Computed values

1. orthorhombic Ra2SO [Imm2, No. 44]: PBEsol cell volume per atom 28.8 A^3/atom
2. cubic In4ZnMgO8 [F-43m, No. 216], uniaxial strain ε = -1.5% along [111]: r2SCAN+rVV10 cell volume per atom 12.6 A^3/atom
3. rhombohedral ordered Ga0.25Al0.75As [R3m, No. 160]: OFR2 cell volume per atom 22.7 A^3/atom
4. rhombohedral Mn3Nb2Ge [R-3m, No. 166]: BLYP cell volume per atom 14.5 A^3/atom
5. rhombohedral ZrHf2C2 [R-3m, No. 166]: HSE06 cell volume per atom 15.2 A^3/atom
6. CaLaAgSe3 [P21/m]: PET-OMat-S (machine-learned potential) cell volume per atom 26.5 A^3/atom
7. hexagonal Ir2Si [P-62m, No. 189]: HSE06 cell volume per atom 13.7 A^3/atom
8. Ba2Cu2Cd2S5 [C2/m], -2% uniaxial strain along [001]: PBEsol cell volume per atom 21.8 A^3/atom
9. monoclinic ordered Sc0.5Ga0.5N [Cm, No. 8], uniaxial strain ε = +2% along [010]: PET-OMAD-S (machine-learned potential) cell volume per atom 12.4 A^3/atom
10. α-V2Zn2O7, uniaxial strain ε = -0.5% along [001]: r2SCAN cell volume per atom 13.1 A^3/atom; vs measured: unstrained V2Zn2O7 (C2/m): volume = 12.71 Å³/atom (diffraction)
11. MgBeZn2Te4 [P3m1]: PBEsol cell volume per atom 27.7 A^3/atom
12. GeSi5 [P3m1], at 1.5 GPa: GFN1-xTB (tight binding) cell volume per atom 22.0 A^3/atom
13. TiPtSe3Te [P3m1]: r2SCAN+D3(BJ) cell volume per atom 23.0 A^3/atom
14. tetragonal Al2SnFe3 [P4/mmm, No. 123]: LDA cell volume per atom 12.2 A^3/atom
15. GaP [P42/mnm]: PBEsol0+SOC cell volume per atom 21.0 A^3/atom; vs measured: GaP (F-43m): volume = 20.24 Å³/atom (diffraction)
16. orthorhombic AlGa3Sb2P2 [Cmm2, No. 35]: r2SCAN cell volume per atom 24.4 A^3/atom